Simulation summary

When nevskite (bismuth monoselenide) (space group P-3m1, trigonal) is calculated with SevenNet-l3i5+D3(BJ) (machine-learned potential), the volume is 29.2 Å³/atom. Experiment gives BiSe (Fm-3m) a volume of 26.87 Å³/atom (diffraction).

We ran PBEsol on Zr2N2O (space group I4/mmm, tetragonal) and found that its lattice constant a is 3.991 Å, its lattice constant c is 11.02 Å, its density is 4.283 g/cm³, its mean distance to the nearest neighbour is 2.035 Å, its shortest distance from N to its first shell of neighbours is 2.149 Å and its longest distance from N to its first shell of neighbours is 2.149 Å.